Calculated properties

formula, space group, system, functional, computed minimum direct band gap [eV], measured
CuAu-ordered GaAlN2, -, -, GW (G₀W₀@PBEsol), 4.511, -
Cd2ZnS2Se, P3m1, +1.5% isotropic strain within the (0001) plane, PBEsol, 0.667, -
SnSi11, Cm, -2.25% strain applied along the [001] axis, WC, 0.387, -
InAlN2, P3m1, +1.5% uniaxial strain along [0001], HSE06@PBE, 1.190, "Al0.5In0.5N (alloy, wurtzite, P63mc): optical gap 2.56 eV (film, sputtered on sapphire, degenerate n-type 10^20-10^21 cm-3, Burstein-Moss shifted)"
In2GaAlO6, R3, -, PBE0@PBE, 4.353, -
B6N5P, R3, -3.6% isotropic strain within the (0001) plane, PBEsol, 3.189, -
Ga4TeSeS2, P3m1, -2% isotropic strain within the (0001) plane, PBE0, 1.729, -
InBN2, P3m1, -, HSE06, 1.837, -
Ba3ZrSn2O9, P-3m1, -, PBE0, 5.100, -
tungsten disulfide, P6_3/mmc, +3% strain applied along the [1-100] axis, HSE06, 2.137, "WS2 (P63/mmc): smallest direct gap 1.97 eV (roughly, as the A exciton's energy, at an unstated temperature, by spectroscopic ellipsometry, on exfoliated multilayer flakes)"
W3MoTe8, P-6m2, +1.5% isotropic strain within the (0001) plane, HSE06@PBE, 1.305, -
barium titanate, Amm2, -2% isotropic strain within the (100) plane, PBEsol, 2.048, "unstrained BaTiO3 (P4mm): smallest direct gap 3.05 eV (298 K, optical absorption)"
Al2SeS, P-6m2, -, LDA, 2.186, -
zinc oxide, F-43m, -, HSE06, 2.292, band gap 3.27 eV (zinc blende)
CuInW2O8, P2, "under uniaxial strain of +2% in the [001] direction, other dimensions fixed", GW (G₀W₀@PBE), 1.061, -
HfSSe, P2/m, -, B3LYP, 1.982, -
CaZnC2O6, R-3, -, HSE06@PBE, 7.210, -
CdHg2ZnTe4, Pmm2, "under uniaxial strain of +2.4% in the [001] direction, other dimensions fixed", LAK, 0.334, -
HfSnSSe3, P3m1, +1.5% isotropic strain within the (0001) plane, PBE+D3(BJ), 1.022, -
PbSnSSe, Amm2, under 2 GPa pressure, r2SCAN, 0.980, -
strontium oxide, P6_3/mmc, initialized in the wurtzite phase, TPSS, 2.847, "SrO (Fm-3m): smallest direct gap 5.79 eV (at X, at an unstated temperature, by optical measurements, on a single crystal)"
LuYAl2O6, P4/mmm, -, HSE06@PBE, 5.478, -
calcium nitride hydride, P-3m1, sheared by +4.5% between the [11-20] and [1-100] axes, LDA, 1.571, -
MgZnO2, R3m, under 6 GPa pressure, HSE06@PBE, 3.494, "MgZnO2 (alloy, P63mc): band gap 4.5 eV (film)"
W3S4Se2, -, "free-standing 2D crystal, biaxial in-plane strain ε = +2.4%", HSE06@PBE, 1.964, -
Sr3HfTi2O9, P-3m1, +1.5% biaxial strain in the (0001) plane, HSE06, 3.894, -
GeSiO4, Cmmm, under 2 GPa pressure, GW (G₀W₀@PBE), 5.187, -
K2TaNbO6, P4/mmm, -, PBEsol, 2.007, -
wurtzite aluminum antimonide, P6_3mc, sheared by +3% between the [1-100] and [0001] axes, LDA, 0.970, "AlSb (F-43m): smallest direct gap 2.22 eV (single crystal, 300 K, p-type, electroreflectance)"
BaTe3, P-421m, -, r2SCAN, 0.910, -
Ba2BiTaO6, Pmm2, "(100) in-plane biaxial strain of +4.5%, no out-of-plane cell relaxation", HSE06@PBE, 3.142, "Ba2BiTaO6 (R-3): band gap 3.2 eV (film, 40 nm, optical absorption)"
rubidium trisulfide, Cmc2_1, +1% isotropic strain within the (100) plane, GLLB-SC, 2.949, -